We ran DFT (PBEsol) on AlGaCu2O4 (P-3m1, No. 164) (remark: doubtful) and found that its reciprocal of the direction-averaged inverse hole effective mass is 3.247 mₑ.
We ran hybrid DFT (HSE06) on a free-standing 2D crystal of SnZrS2Se2 (remark: doubtful: the step to a band edge, which was taken from another method's bands, may not hold here) and found that its VBM depth below vacuum is 6.25 eV.
When VZrHfO6 (P3m1, No. 156) is calculated with PW91, the heat of formation is -3.02 eV/atom.
When Tc2ThSi2 (I4/mmm, No. 139) is calculated with DFT (r2SCAN), the cell volume per atom is 17.8 Å^3/atom.
We ran DFT (PBEsol) on FeGaO3 (R-3, No. 148) (remark: doubtful: it includes the strain energy of another functional's geometry) and found that its heat of formation is -1.71 eV/atom.
When SnSiSSe3 (P3m1, No. 156) is calculated with PBE+D3(BJ), the computed energy band gap is 0.00 eV.
When MgZnSe2 (Cm) is calculated with MACE-MPA-0 (machine-learned potential), the bulk modulus B is 49 GPa.
We ran DFT (PBEsol) on Mg3SeTe2 (Imm2) (remark: without LO-TO splitting) and found that its ω_max(Γ) is 281 cm⁻¹.
We ran DFT (PBE) on SnRuSr2O6 (I4/m, No. 87) (remark: doubtful: it includes the strain energy of another functional's geometry) and found that its heat of formation is -1.96 eV/atom.
We ran MACE-MPA-0+D3(BJ) (machine-learned potential) on CaZrO2I2 (P4mm) (at 1 GPa) and found that its cell volume per atom is 21.3 Å^3/atom.
We ran PBE+D3(BJ) on Mo2S3Te (Imm2, No. 44) (under an applied pressure of 4 GPa) and found that its reciprocal of the direction-averaged inverse hole effective mass is 2.581 mₑ.
When LaB6 (Pm-3m, No. 221) (under +3% shear between [110] and [001]) is calculated with DFT (PBE), the density of electronic states g(E) within roughly 0.2 eV on either side of the Fermi level is 0.139 states/eV per atom, the strain energy E_s is 2.723 meV/atom and the τ_shear is 2.744 GPa.
We ran MACE-MPA-0 (machine-learned potential) on NbVS4 (Cmmm, No. 65) and found that its cell volume per atom is 19.0 Å^3/atom.
When SnSi3C4 (P-43m, No. 215) is calculated with DFT (PBE), the cell volume per atom is 11.8 Å^3/atom.
When alpha-WB (I41/amd) is calculated with MACE-MPA-0 (machine-learned potential), the cell volume per atom is 10.5 Å^3/atom. When it is measured, the volume is 10.27 Å³/atom (diffraction).
When ε-FeSi (P213) (+1.6% biaxial strain in the (001) plane, other dimensions held) is calculated with SevenNet-l3i5 (machine-learned potential), the strain energy E_s is 6.673 meV/atom and the mean biaxial stress (tension positive) is 5.888 GPa.
We ran LAK on Nb5Ta3N8 (Imm2, No. 44) (under uniaxial strain of -1.2% in the [001] direction) and found that its computed energy band gap is 0.00 eV.
We ran DFT (PBE) on Pd2GeSi (Pmc21) and found that its cell volume per atom is 15.9 Å^3/atom.
We ran HSE03 on LiBiO3 (R-3c) (on the lattice of LiNbO3) and found that its computed energy band gap is 2.22 eV. Measurements on unstrained LiBiO3 (Pccn) find a band gap of 1.63 eV.
We ran DFT (PBE) on FeTi (Pm-3m, No. 221) (+1.2% (001) biaxial strain) (remark: without LO-TO splitting) and found that its ω_max(Γ) is 236 cm⁻¹.
When TaInCa2O6 (P4/mmm, No. 123) is calculated with HSE06@PBE, the computed energy band gap is 2.95 eV.
We ran DFT-LDA on cubic perovskite TiBaO3 and found that its heat of formation is -3.53 eV/atom. In the lab, TiBaO3 (P4mm) shows a formation enthalpy of -1659.8 kJ/mol, or -3.4405 eV/atom (298 K).
We ran DFT (PBE) on Ta2NbWO8 (C2/m) and found that its heat of formation is -2.35 eV/atom.
When Bi3Mg2Ba3 (P-4m2, No. 115) (under an applied pressure of 3 GPa) is calculated with PBE+D3 (remark: doubtful: the average over energy may be far from the value at the Fermi level itself, and can even change the other way), the density of electronic states g(E) within roughly 0.2 eV on either side of the Fermi level is 0.348 states/eV per atom.